DFT results

ZnBeO2 (Pca21) by HSE06 hybrid DFT → mean atomic volume 9.0 Å³/atom
KScMo12S26 (P-6) by r2SCAN meta-GGA → mean atomic volume 24.2 Å³/atom
BiNbO4 (P2/c) by r2SCAN meta-GGA → mean atomic volume 13.2 Å³/atom; vs observed: BiNbO4 (P-1): volume = 13.55 Å³/atom (diffraction)
Y7Sc4AlN12 (Pm) by r²SCANh → mean atomic volume 13.2 Å³/atom
CsSn15Te15F (P1) by r²SCAN+rVV10 → mean atomic volume 32.5 Å³/atom
HgIn6Te4 (P-1) by r²SCAN+rVV10 → mean atomic volume 30.4 Å³/atom
CuNi3O5 (Cm) by r2SCAN meta-GGA → mean atomic volume 9.7 Å³/atom
CoIn2S4 (Fd-3m) by r²SCAN+rVV10 → mean atomic volume 20.9 Å³/atom
AlRhO3 (P63/mmc) by r2SCAN meta-GGA → mean atomic volume 9.8 Å³/atom
SnSi23O48 (Cmmm) by r2SCAN meta-GGA → mean atomic volume 8.0 Å³/atom
In2GaTe3 (C2/m) by HSE06 hybrid DFT → mean atomic volume 37.3 Å³/atom
CsSc4FeIrTe2 (P4/mmm), no spin by r2SCAN meta-GGA → mean atomic volume 26.4 Å³/atom
Sc37Si30S7 (Amm2) by r2SCAN meta-GGA → mean atomic volume 18.9 Å³/atom
Hf2TaW3 (P63/mmc) by r2SCAN meta-GGA → mean atomic volume 18.6 Å³/atom
BaSi4O9 (Ama2) by r2SCAN meta-GGA → mean atomic volume 14.8 Å³/atom
Mg7FeO8 (Fm-3m) by r²SCAN+U → mean atomic volume 9.4 Å³/atom